{"compound": "GaCuMg6O8", "space_group": "P4/mmm, #123", "system": "neutral Va_O (next to 2 Cu and 4 Mg), 32-site supercell", "method": "r2SCAN", "mean outward NN displacement Δr around the defect [angstrom]": -0.174, "largest displacement of a host atom [angstrom]": 0.818}
{"compound": "Sn2Ir", "space_group": "Fm-3m, #225", "system": "Pd_Sn, 1/16 substitution", "method": "r2SCAN", "lattice parameter along the a axis [angstrom]": 6.340, "average bond length at the dopant site (4 nearest neighbors) [angstrom]": 2.784, "change in average atomic volume [%]": -1.004}
{"compound": "Sn3AuSb(010) slab", "space_group": "P21/c, #14", "system": "4.5 Å thick layer", "method": "rev-vdW-DF2", "remark": "doubtful", "density of states N(E) averaged over approximately EF ± 0.2 eV [states/eV per atom]": 0.340}
{"compound": "V2CdBr6", "space_group": "C2/m", "system": "sheet, 2 layers", "method": "SevenNet-l3i5+D3(BJ) (machine-learned potential)", "remark": "not the ground state", "energy of cleavage [J m-2]": 0.24}
{"compound": "nickel monosilicide", "space_group": "P4/mmm, #123", "method": "PET-OMat-S (machine-learned potential)", "V/N [Å^3/atom]": 11.2, "expt.": "NiSi (Pnma): volume 12.09 Å³/atom (diffraction)"}
{"compound": "ZrSeHI", "space_group": "R3m, #160", "system": "2D sheet, 2 ML", "method": "r2SCAN+D3(BJ)", "remark": "doubtful", "CBM depth below vacuum [eV]": 2.63}
{"compound": "VCsS2O8", "space_group": "P-3, #147", "system": "neutral H_i, 36-site supercell", "method": "HSE06", "remark": "doubtful", "computed width of the largest electronic gap close to EF [eV]": 1.533}
{"compound": "MoPt4", "space_group": "I4/mmm", "method": "r2SCAN", "V/N [Å^3/atom]": 15.2}
{"compound": "Al3NiPtCoZr3", "space_group": "P3, #143", "system": "neutral Co_i, 27-site supercell", "method": "r2SCAN-L", "remark": "doubtful: the average over energy may be far from the value at the Fermi level itself, and can even change the other way", "density of states N(E) averaged over approximately EF ± 0.4 eV [states/eV per atom]": 0.553}
{"compound": "ordered Sn0.5Si0.5O2", "space_group": "Cmmm, #65", "system": "neutral H_i, 24-atom host supercell, chemical potentials taken from the elemental phases", "method": "r2SCAN", "formation energy [eV]": 2.37}
{"compound": "ordered Hg0.25Zn0.75Te(010) slab", "space_group": "Cm, #8", "system": "10.9 Å thick layer", "method": "MACE-MPA-0 (machine-learned potential)", "surface energy [J m-2]": 0.15}
{"compound": "Ca7Pd2Au2", "space_group": "Imm2", "system": "(010) surface, 22.9 Å film", "method": "PBEsol", "density of states N(E) averaged over approximately EF ± 0.2 eV [states/eV per atom]": 0.540}